Sc1 Se1 Y1 (P4/nmm, No. 129), on the lattice of YScTe
functional: PET-MAD-S 1.6 (machine-learned potential)
elastic stiffness coefficient c44: 30.48 GPa
Poisson's ratio νH in the Hill approximation: 0.304
isotropic aggregate VP: 3.983 km s⁻¹
aggregate shear-wave velocity VS: 2.113 km s⁻¹
Debye temperature (elastic): 239.9 K

Br6 Li2 Ti1 (P-31m, No. 162)
functional: MACE-MPA-0+D3(BJ) (machine-learned potential)
elastic stiffness coefficient c44: 4.74 GPa
Poisson's ratio νH in the Hill approximation: 0.259

O6 Ru1 Sr2 Zn1 (I4/m, No. 87)
functional: HISS
elastic stiffness coefficient c44: 75.03 GPa
largest single-site spin moment (m_max): 1.219 μ_B
Poisson's ratio νH in the Hill approximation: 0.312
isotropic aggregate VP: 6.391 km s⁻¹
aggregate shear-wave velocity VS: 3.342 km s⁻¹
Debye temperature (elastic): 486.1 K

chalcopyrite CdGeAs2 (I-42d)
functional: GGA-PBEsol
elastic stiffness coefficient c44: 38.48 GPa
Poisson's ratio νH in the Hill approximation: 0.297
isotropic aggregate VP: 4.249 km s⁻¹
aggregate shear-wave velocity VS: 2.283 km s⁻¹
Debye temperature (elastic): 259.6 K
lab value: C44 43.2 GPa (single crystal), Poisson's ratio 0.315, longitudinal speed of sound 3.78 km/s, Debye temperature 240.9 K (chalcopyrite, calorimetric, extrapolated to 0 K)

Mg6SnAl (P4/mmm)
functional: GGA-PBEsol
remark: doubtful: the k-mesh, or the interpolation on it, may be too coarse
elastic stiffness coefficient c44: 19.50 GPa

Au1 C2 Hg1 Zr4 (P-6m2, No. 187)
functional: PET-OMAD-S (machine-learned potential)
elastic stiffness coefficient c44: 42.77 GPa
Poisson's ratio νH in the Hill approximation: 0.309
isotropic aggregate VP: 4.548 km s⁻¹
aggregate shear-wave velocity VS: 2.393 km s⁻¹
Debye temperature (elastic): 309.8 K

As1 Ba1 K1 (P-62m, No. 189)
functional: PET-OMat-S (machine-learned potential)
elastic stiffness coefficient c44: 13.92 GPa
Poisson's ratio νH in the Hill approximation: 0.281
isotropic aggregate VP: 3.235 km s⁻¹
aggregate shear-wave velocity VS: 1.786 km s⁻¹
Debye temperature (elastic): 179.6 K

Br6 Li2 Pd1 (R-3, No. 148)
functional: PET-OMat-S+D3(BJ) (machine-learned potential)
elastic stiffness coefficient c44: 5.91 GPa
Poisson's ratio νH in the Hill approximation: 0.267

In2 N4 Sc1 Y1 (I-4m2, No. 119)
functional: PET-MAD-S 1.6 (machine-learned potential)
elastic stiffness coefficient c44: 123.2 GPa
Poisson's ratio νH in the Hill approximation: 0.259
isotropic aggregate VP: 6.933 km s⁻¹
aggregate shear-wave velocity VS: 3.954 km s⁻¹
Debye temperature (elastic): 559.0 K

Bi1 O4 Sb1 (I41/amd, No. 141)
functional: PET-MAD-S 1.6 (machine-learned potential)
elastic stiffness coefficient c44: 35.70 GPa
Poisson's ratio νH in the Hill approximation: 0.353
isotropic aggregate VP: 4.771 km s⁻¹
aggregate shear-wave velocity VS: 2.273 km s⁻¹
Debye temperature (elastic): 302.9 K

Co6 Si4 V1 (P-6m2, No. 187)
functional: PET-OMat-S (machine-learned potential)
elastic stiffness coefficient c44: 116.5 GPa
Poisson's ratio νH in the Hill approximation: 0.305
isotropic aggregate VP: 7.064 km s⁻¹
aggregate shear-wave velocity VS: 3.740 km s⁻¹
Debye temperature (elastic): 550.7 K

In2Ga5P5Sb2 (R3m)
functional: SevenNet-0 (machine-learned potential)
elastic stiffness coefficient c44: 17.19 GPa
Poisson's ratio νH in the Hill approximation: 0.324
theoretical Vickers hardness (Hv, empirical model): 3.207 GPa
isotropic aggregate VP: 4.182 km s⁻¹
aggregate shear-wave velocity VS: 2.134 km s⁻¹
Debye temperature (elastic): 244.0 K

Al1 N5 Sc4 (R-3m, No. 166)
functional: PET-OMat-S (machine-learned potential)
elastic stiffness coefficient c44: 131.4 GPa
Poisson's ratio νH in the Hill approximation: 0.216
isotropic aggregate VP: 9.566 km s⁻¹
aggregate shear-wave velocity VS: 5.754 km s⁻¹
Debye temperature (elastic): 854.1 K

C2 Ca1 O6 Sn1 (R-3, No. 148)
functional: SevenNet-l3i5 (machine-learned potential)
elastic stiffness coefficient c44: 22.23 GPa
Poisson's ratio νH in the Hill approximation: 0.343
isotropic aggregate VP: 5.184 km s⁻¹
aggregate shear-wave velocity VS: 2.536 km s⁻¹
Debye temperature (elastic): 354.8 K

Co6 Pt1 Rh1 (P-6m2, No. 187)
functional: MACE-MPA-0 (machine-learned potential)
elastic stiffness coefficient c44: 82.60 GPa
Poisson's ratio νH in the Hill approximation: 0.307
isotropic aggregate VP: 5.531 km s⁻¹
aggregate shear-wave velocity VS: 2.920 km s⁻¹
Debye temperature (elastic): 424.1 K

Au6 La2 Tl1 (P-3m1, No. 164)
functional: PET-MAD-S 1.6 (machine-learned potential)
elastic stiffness coefficient c44: 28.19 GPa
Poisson's ratio νH in the Hill approximation: 0.408
isotropic aggregate VP: 2.838 km s⁻¹
aggregate shear-wave velocity VS: 1.119 km s⁻¹
Debye temperature (elastic): 132.7 K

LuTiTaO6 (P-31c)
functional: SevenNet-0 (machine-learned potential)
elastic stiffness coefficient c44: 77.84 GPa
Poisson's ratio νH in the Hill approximation: 0.303
isotropic aggregate VP: 5.792 km s⁻¹
aggregate shear-wave velocity VS: 3.080 km s⁻¹
Debye temperature (elastic): 444.5 K

Ag3 Co1 Sn4 (P-3m1, No. 164)
functional: MACE-MPA-0 (machine-learned potential)
elastic stiffness coefficient c44: 27.05 GPa
Poisson's ratio νH in the Hill approximation: 0.367
isotropic aggregate VP: 3.258 km s⁻¹
aggregate shear-wave velocity VS: 1.494 km s⁻¹
Debye temperature (elastic): 178.9 K

Al2 S5 Se1 Zn3 (R3, No. 146)
functional: PET-OMat-S (machine-learned potential)
elastic stiffness coefficient c44: 24.74 GPa
Poisson's ratio νH in the Hill approximation: 0.260
isotropic aggregate VP: 4.941 km s⁻¹
aggregate shear-wave velocity VS: 2.813 km s⁻¹
Debye temperature (elastic): 333.1 K

RbInBiH (P3m1)
functional: rev-vdW-DF2
elastic stiffness coefficient c44: 12.84 GPa
Poisson's ratio νH in the Hill approximation: 0.249
isotropic aggregate VP: 2.510 km s⁻¹
aggregate shear-wave velocity VS: 1.452 km s⁻¹
Debye temperature (elastic): 152.9 K

Al1 Fe2 Nb1 (P4/mmm, No. 123)
functional: PET-OMat-S (machine-learned potential)
elastic stiffness coefficient c44: 83.25 GPa
Poisson's ratio νH in the Hill approximation: 0.288
isotropic aggregate VP: 6.649 km s⁻¹
aggregate shear-wave velocity VS: 3.626 km s⁻¹
Debye temperature (elastic): 510.3 K

Cs2Eu2AsSb (P4mm)
functional: r²SCAN
elastic stiffness coefficient c44: 4.94 GPa
largest single-site spin moment (m_max): 6.585 μ_B
Poisson's ratio νH in the Hill approximation: 0.300
isotropic aggregate VP: 2.383 km s⁻¹
aggregate shear-wave velocity VS: 1.273 km s⁻¹
Debye temperature (elastic): 120.9 K

Cu
functional: GGA-PBEsol
elastic stiffness coefficient c44: 91.79 GPa
Poisson's ratio νH in the Hill approximation: 0.342
isotropic aggregate VP: 5.142 km s⁻¹
aggregate shear-wave velocity VS: 2.519 km s⁻¹
Debye temperature (elastic): 373.9 K
lab value: C44 75.3 GPa (cubic, single crystal, 298 K, adiabatic), Poisson's ratio 0.343 (A1 (fcc)), longitudinal speed of sound 4760 m/s, or 4.76 km/s (298 K, annealed), transverse speed of sound 2325 m/s (293 K), Debye temperature 343 K (fcc)

Li6 Ni1 (R-3m, No. 166)
functional: PET-OMat-S (machine-learned potential)
elastic stiffness coefficient c44: 5.01 GPa
Poisson's ratio νH in the Hill approximation: 0.379
isotropic aggregate VP: 4.434 km s⁻¹
aggregate shear-wave velocity VS: 1.956 km s⁻¹
Debye temperature (elastic): 262.1 K

Mg5PdIn (P4/mmm)
functional: MACE-MPA-0 (machine-learned potential)
elastic stiffness coefficient c44: 29.88 GPa
Poisson's ratio νH in the Hill approximation: 0.279
isotropic aggregate VP: 4.407 km s⁻¹
aggregate shear-wave velocity VS: 2.441 km s⁻¹
Debye temperature (elastic): 290.1 K

In3 Pt2 Y3 (P-62m, No. 189)
functional: SevenNet-0 (machine-learned potential)
elastic stiffness coefficient c44: 23.45 GPa
Poisson's ratio νH in the Hill approximation: 0.384
isotropic aggregate VP: 3.424 km s⁻¹
aggregate shear-wave velocity VS: 1.488 km s⁻¹
Debye temperature (elastic): 174.1 K

Cu3 Mo1 Ti4 (P4/mmm, No. 123)
functional: MACE-MPA-0 (machine-learned potential)
elastic stiffness coefficient c44: 55.01 GPa
Poisson's ratio νH in the Hill approximation: 0.342
isotropic aggregate VP: 5.301 km s⁻¹
aggregate shear-wave velocity VS: 2.598 km s⁻¹
Debye temperature (elastic): 352.9 K

Cd1 Pb6 S7 (I4/mmm, No. 139)
functional: PET-OMat-S (machine-learned potential)
elastic stiffness coefficient c44: 11.17 GPa
Poisson's ratio νH in the Hill approximation: 0.270
isotropic aggregate VP: 3.183 km s⁻¹
aggregate shear-wave velocity VS: 1.788 km s⁻¹
Debye temperature (elastic): 198.9 K

AlB2-type MgB2 (P6/mmm, No. 191)
functional: MACE-MPA-0 (machine-learned potential)
elastic stiffness coefficient c44: 69.99 GPa
Poisson's ratio νH in the Hill approximation: 0.215
isotropic aggregate VP: 10.76 km s⁻¹
aggregate shear-wave velocity VS: 6.487 km s⁻¹
Debye temperature (elastic): 1010 K
lab value: Poisson's ratio 0.181 (ceramic, resonant ultrasound spectroscopy), Debye temperature 900 K (calorimetric, specific heat)

Hf2 N3 Na1 (P-3m1, No. 164)
functional: PET-OMAD-S+D3(BJ) (machine-learned potential)
elastic stiffness coefficient c44: 57.05 GPa
Poisson's ratio νH in the Hill approximation: 0.233
isotropic aggregate VP: 5.348 km s⁻¹
aggregate shear-wave velocity VS: 3.155 km s⁻¹
Debye temperature (elastic): 454.1 K

YCu2Ga2 (P4/nmm)
functional: SevenNet-0 (machine-learned potential)
elastic stiffness coefficient c44: 24.39 GPa
Poisson's ratio νH in the Hill approximation: 0.404
isotropic aggregate VP: 4.187 km s⁻¹
aggregate shear-wave velocity VS: 1.679 km s⁻¹
Debye temperature (elastic): 219.3 K

Ag2 Au1 In1 (P4/mmm, No. 123), on the lattice of Ni2AuIn
functional: PET-OMat-S (machine-learned potential)
elastic stiffness coefficient c44: 140.0 GPa
Poisson's ratio νH in the Hill approximation: 0.417
isotropic aggregate VP: 5.099 km s⁻¹
aggregate shear-wave velocity VS: 1.923 km s⁻¹
Debye temperature (elastic): 264.8 K